## monoclinic Na2H2OS in Pm, #6, +1.6% uniaxial strain along [001]
LDA results
longest distance from O to its first shell of neighbours: 0.979 Å
mean transverse strain: -0.557 %

## orthorhombic nickel monosilicide in Pnma, #62, +1% uniaxial strain along [010], other dimensions held
AM05 results
density of states within about 0.2 eV of the Fermi level: 0.240 states/eV per atom
energy relative to the unstrained cell: 1.016 meV/atom
uniaxial stress, positive in tension: 2.458 GPa

## ordered In0.5Ga0.5Te, ultrathin sheet
PET-OMat-S (machine-learned potential) results
lowest optical phonon at the zone centre (negative if imaginary): 36.86 cm⁻¹

## trigonal Cr5Ca5O14 in P-3m1, #164
r²SCAN results
net magnetic moment: 0.00 μB/atom

## InGaS2 in P63mc
PBE+D3(BJ) results
volume: 23.8 Å³/atom

## iron selenide, ultrathin sheet, +1.6% biaxial strain in its plane
GGA-PBEsol results
remark: doubtful
density of states within about 0.2 eV of the Fermi level: 0.648 states/eV per atom
energy relative to the unstrained cell: 3.572 meV/atom
mean in-plane stress, positive in tension: 1.320 N/m

## cubic TiSnSrBaO6 in F-43m, #216, at 5 GPa
GGA-PBEsol results
lattice constant a: 7.967 Å
density: 6.403 g/cm³
mean distance to the nearest neighbour: 2.127 Å
mean distance from the Sn site to its 6 nearest neighbours: 2.041 Å

## InGa5PAs5 in Cm
GFN1-xTB (tight binding) results
shear modulus (Hill average): 29.72 GPa
Young's modulus (Hill average): 76.72 GPa
Poisson's ratio (Hill average): 0.291
Vickers hardness (empirical estimate): 4.487 GPa
longitudinal speed of sound in a polycrystal: 4.474 km/s
transverse speed of sound in a polycrystal: 2.430 km/s

## Ni2Cu3 in C2/m, +2% biaxial strain in the (001) plane
MACE-MPA-0 (machine-learned potential) results
volume: 11.7 Å³/atom

## orthorhombic NbRuO4 in Cmmm, #65, -1.2% uniaxial strain along [010]
GGA-PBEsol results
density of states within about 0.2 eV of the Fermi level: 0.658 states/eV per atom
energy relative to the unstrained cell: 1.995 meV/atom
uniaxial stress, positive in tension: -4.818 GPa

## 2H-tungsten diselenide, +1.6% uniaxial strain along [1-100], other dimensions held
GFN1-xTB (tight binding) results
lowest optical phonon at the zone centre (negative if imaginary): 21.23 cm⁻¹

## rhombohedral ordered GaTe0.5Se0.5 in R-3m, #166
GGA-PBEsol results
volume: 22.2 Å³/atom

## tetragonal RuTiBa2O6 in P4/mmm, #123, -1.5% biaxial strain in the (001) plane
GGA-PBEsol results
remark: doubtful: the run may have ended in a false, metastable or unconverged electronic or spin state
spin polarisation near the Fermi level: 9.65 %

## trigonal SnWS4 in P-3m1, #164
GGA-PBE results
theoretical band gap: 0.00 eV

## SnPbZr2O6 in Pmm2
HSE06@PBE results
theoretical band gap: 2.51 eV

## indium monotelluride, ultrathin sheet, on the lattice of InSe
GGA-PBEsol results
ionization energy: 4.79 eV

## monoclinic Na2Cs2Sb2O5 in Cm, #8
GGA-PBE results
formation energy: -1.48 eV/atom

## CsCl-type RuTi, -2.4% uniaxial strain along [110]
PET-OMat-S (machine-learned potential) results
lowest optical phonon at the zone centre (negative if imaginary): 209.9 cm⁻¹

## rhombohedral ordered In1.5Ga0.5Se3 in R3, #146
PBE+D3(BJ) results
formation energy: -0.45 eV/atom

## cubic Sn2LaKO6 in Fm-3m, #225
LDA+U results
remark: doubtful
hole mass (harmonic mean over directions): 1.066 m_e

## rutile germanium dioxide in P4_2/mnm, #136
r²SCAN+D3(BJ) results
remark: doubtful: it includes the strain energy of another functional's geometry
formation energy: -1.86 eV/atom
expt.: formation enthalpy -580.1 kJ/mol, or -2.004 eV/atom (298.15 K)

## ZnGa2S4 in I-42m
PBE+D3(BJ) results
density: 3.884 g/cm³
mean distance to the nearest neighbour: 2.303 Å
lattice constant a: 5.167 Å
lattice constant c: 10.66 Å
shortest distance from Ga to another atom: 2.298 Å
expt.: a = 5.297 Å (tetragonal, powder, XRD); ZnGa2S4 (defect chalcopyrite, I-4): density 3.8 g/cm³ (structure assignment uncertain)

## monoclinic ordered VTa0.5Nb0.5Se4 in C2/m, #12
LDA results
density of states within about 0.4 eV of the Fermi level: 0.765 states/eV per atom

## Ge2Sc2Te5 in P-3m1
LDA results
mean electron effective mass: 0.57 m_e

## InB3N3As in Pmm2
PBE+D3(BJ) results
mean electron effective mass: 0.54 m_e

## hexagonal TiSiC2 in P6_3mc, #186, at 8 GPa
GGA-PBEsol results
volume: 11.2 Å³/atom

## tetragonal ordered MnGa0.5Al0.5Ge in P4mm, #99, -2.4% biaxial strain in the (110) plane, other dimensions held
LDA results
remark: doubtful: it includes the strain energy of another functional's geometry
energy relative to the unstrained cell: -3.040 meV/atom

## GaAlWO6 in P-421m
GGA-PBE results
formation energy: -2.23 eV/atom

## tetragonal potassium iron(II) fluoride in P4/mmm, #123, at 1.5 GPa
GGA-PBEsol results
volume: 13.4 Å³/atom
expt.: KFeF3 (Pm-3m) at ambient pressure: volume 13.98 Å³/atom (diffraction)

## AlNbO4 in P-4m2, at 2 GPa
GGA-PBE results
remark: doubtful
hole mass (harmonic mean over directions): 1.055 m_e

## Sc2AlGa2N5 in R3m
PET-OMat-S (machine-learned potential) results
lowest optical phonon at the zone centre (negative if imaginary): 84.59 cm⁻¹

## orthorhombic ordered InP0.75As0.25 in Amm2, #38
GGA-PBE results
mean electron effective mass: 0.03 m_e